First-principles data

We ran DFT (PBE) on β-cristobalite silicon dioxide (I-42d) (biaxially strained by +1% in the (001) plane) (remark: without LO-TO splitting) and found that its highest-frequency Γ mode without LO–TO splitting is 1108 cm⁻¹. Experiment gives unstrained SiO2 (P42/mnm) a highest zone-centre phonon of 966.2 cm⁻¹ (Raman). We ran PET-MAD-S 1.6 (machine-learned potential) on InGaTe2 (I222) (-3% biaxial strain in the (001) plane) (remark: without LO-TO splitting) and found that its highest-frequency Γ mode without LO–TO splitting is 213 cm⁻¹.